Simulation summary

HSE run on Sc2BiSe(10-10) (R-3m, #166), 5.7 Å thin film finished: density of states within about 0.2 eV of the Fermi level = 0.329 states/eV per atom
PET-MAD-S 1.6 (machine-learned potential) run on KAsF6 (C2/m) (remark: without LO-TO splitting) finished: highest zone-center phonon frequency = 691 cm⁻¹ [experimental value: KAsF6 (R-3): highest zone-centre phonon 703 cm⁻¹ (powder, infrared absorption)]
r²SCAN+rVV10 run on Sc8Fe2In3Ga3 (I4/mmm, #139) finished: density of states within about 0.4 eV of the Fermi level = 0.464 states/eV per atom
HSE run on TlCu3Se2, (100) film, about 14 Å thick finished: calculated smallest direct gap = 0.873 eV
HSE run on Cs2CaClI3 (Immm, #71) finished: volume = 47 Å³ per atom
GGA-PBEsol run on B2 DyCd finished: volume = 26 Å³ per atom
SCAN+rVV10 run on Ca3Zn2Ga9 (C2/m, #12), Hg_{Ga} defect (12-fold site), sublattice concentration 1/18 (remark: doubtful: it includes the strain energy of another functional's geometry) finished: substitution energy = 0.0 eV
HSE run on BaMg, (101)-oriented slab, ~12 Å thick, outermost Ba replaced by La finished: work function = 3.2 eV
DFT-LDA run on SrCu2SiS4(100) (I-42m, #121), 6.1 Å thin film (remark: doubtful: it includes the strain energy of another functional's geometry) finished: surface energy = 0.6 J/m²
rev-vdW-DF2 run on Al5InGa2Te2Se6 (Pm) finished: mean distance from In to its 4 nearest neighbours = 2.762 Å, mean distance from Al to its 4 nearest neighbours = 2.533 Å
HISS run on CsRbZn2P2(11-20) (P-3m1, #164), 8.1 Å thin film finished: calculated band gap = 2.2 eV
r²SCAN+rVV10 run on GaAl3N4 (P-4m2, #115), neutral V_{N} defect (next to 2 Al and 2 Ga), 32-atom simulation cell, with respect to the elemental phases finished: formation energy = 5.2 eV